Calculated properties

Within PET-MAD-S 1.6+D3(BJ) (machine-learned potential), monoclinic Hg2InSe (C2/m) is found to have a lowest optical phonon frequency at Γ (imaginary shown as negative) of 22.37 cm⁻¹.
A neutral Na vacancy (5-fold site) in Na2In2SiS6 (Cc) (44-atom cell) was studied in r2SCAN+D3(BJ), where its net spin magnetic moment per cell equals 1 μ_B and its maximum site-projected spin moment equals 0.360 μ_B.
monoclinic AgAuB2O4 (C2) was studied in rev-vdW-DF2, where its electron effective mass equals 0.80 m0.
Within GGA-PBEsol, a (11-20)-oriented surface of NiAs-type CoSb (P6_3/mmc) (5.7 Å film) is found to have an E_surf of 1.61 J/m2.
An isolated sheet of trigonal Li2TeCl6 (P-31m) (2 layers) was studied in rVV10, where its direction-averaged hole mass mh (harmonic mean) equals 7.072 m0.
A (001) thin film of ZrAg4 (about 14 Å thick ({110} on the underlying cubic axes)) was studied in HSE12+SOC, where its theoretical band gap equals 0.00 eV.
Within GGA-PBEsol, a germanium dopant on an indium site (site 2 of 6) in trigonal In6NP4As (P3m1) (1 in 18) (remark: doubtful) is found to have a ΔE_sub of 0.62 eV.
Within r2SCAN+rVV10, orthorhombic Y2FeIrGa4 (Amm2) (remark: not the ground state) is found to have a near-Fermi-level density of states (DOS, window half-width ≈ 0.4 eV) of 0.516 states/eV per atom, a degree of spin polarisation around EF of -23.18 % and a maximum site-projected spin moment of 2.683 μ_B.
Within r²SCAN, Pd2Pt5Au3Ag (Cm) is found to have a ΔEf of 0.01 eV per atom.
Within LDA, a (101)-oriented surface of tetragonal MoIr3Al2 (P4/mmm) (13.8 Å film) is found to have a near-Fermi-level density of states (DOS, window half-width ≈ 0.2 eV) of 0.407 states/eV per atom.
Within r²SCAN, tetragonal PdAuCu4Al6 (I4/mmm) (remark: doubtful: the cell and its end members may not have kept one structure) is found to have an alloy formation enthalpy from the P4/mmm parent compounds PdCu2Al3 and AuCu2Al3 of -1.629 meV/atom.
tetragonal FeCoPt (I4mm) was studied in HSEsol, where its theoretical band gap equals 0.00 eV.
Within HSE, a neutral oxygen vacancy defect (site 3 of 8) in monoclinic Ag2Te3Mo3O16 (C2) (24-atom cell) (remark: doubtful) is found to have a theoretical largest spacing between adjacent energy levels near the Fermi level of 2.095 eV. As measured, undoped Ag2Te3Mo3O16 (C2) has a band gap of 2.85 eV.
A (100)-oriented surface of tetragonal In2BP3 (I-4m2) (7.5 Å film) was studied in HSE, where its theoretical band gap equals 0.52 eV.
Within HSE, a neutral oxygen vacancy defect (site 1 of 3) in triclinic BaBiBO4 (P-1) (28-atom cell, from the pure elements) is found to have a formation enthalpy of 5.69 eV.
Within EAM (force field), Ta4Co5 (I4/mmm) is found to have a bulk modulus K of 207 GPa.
The (10-11) surface of Sc4Pt2Ag (R-3m) (7.9 Å film) was studied in r²SCAN, where its electron work function equals 3.14 eV.
Hf3TiCr2Ir2 (I4mm) was studied in r²SCAN (remark: doubtful), where its bulk modulus K equals 170 GPa.
A cadmium dopant on an indium site in tetragonal Sc2InAlC (P4/mmm) (1 in 6) was studied in PET-OMAD-S (machine-learned potential), where its ΔE_sub equals 0.51 eV.
Within HSE, a rhodium dopant on a cobalt site (11-fold site) in rhombohedral Co3Zn2Ge2 (R-3m) (1 in 12) is found to have a near-Fermi-level density of states (DOS, window half-width ≈ 0.4 eV) of 0.378 states/eV per atom.
Within HSE, a silicon dopant on a germanium site in orthorhombic HfPtGe (Pnma) (1 in 8) (remark: doubtful: it includes the strain energy of another functional's geometry) is found to have a ΔE_sub of -0.60 eV.
Within r2SCAN-L, tetragonal Mg3La4Ag (P4/mmm) is found to have a near-Fermi-level density of states (DOS, window half-width ≈ 0.4 eV) of 1.028 states/eV per atom.
A gold dopant on a mercury site in monoclinic Cd3HgS3Se (Cm) (1 in 4) was studied in r2SCAN+D3(BJ) (remark: doubtful: the moment doesn't fit the electron count, so bands are partly filled on this k-mesh), where its net spin magnetic moment per cell equals 0.773 μ_B and its maximum site-projected spin moment equals 0.191 μ_B.
A (110)-oriented surface of tetragonal IrCoGe2 (P4/mmm) (6.2 Å film) was studied in vdW-DF2 (remark: doubtful: it includes the strain energy of another functional's geometry), where its E_surf equals -0.11 J/m2.
Within r²SCAN, a (100)-oriented surface of tetragonal CuIn2PSe2 (I-4m2) (8.2 Å film) is found to have an E_surf of 0.54 J/m2.
Within GGA-PBEsol, a (010)-oriented surface of monoclinic CaMnF6 (C2/m) (5.7 Å film) is found to have a magnetic moment of 0.38 μ_B/atom.
A lithium dopant on a copper site in hexagonal TiCu3 (P6_3/mmc) (1 in 18) was studied in HISS, where its near-Fermi-level density of states (DOS, window half-width ≈ 0.4 eV) equals 0.535 states/eV per atom.
Within TM, a (100)-oriented surface of tetragonal Ti2PdNi2 (P4/mbm) (6.7 Å film) (remark: doubtful: it includes the strain energy of another functional's geometry) is found to have an E_surf of 2.68 J/m2.
Within r2SCAN+rVV10, an isolated sheet of monoclinic ordered In0.5Ga0.5S (Cm) (3 layers) (remark: doubtful) is found to have an electron affinity χ of 3.55 eV.
A beryllium dopant on a zinc site in stannite Cu2ZnSnS4 (1 in 4) was studied in r2SCAN+D3(BJ), where its ΔE_sub equals -0.23 eV.
Within r²SCAN, cubic Fe6NiPtN2 (Fm-3m) is found to have a magnetic moment of 1.76 μ_B/atom.
Within PET-OMat-S (machine-learned potential), triclinic Ni3AuSn2Bi (P1) is found to have an average volume per atom of 18.4 Å³/atom.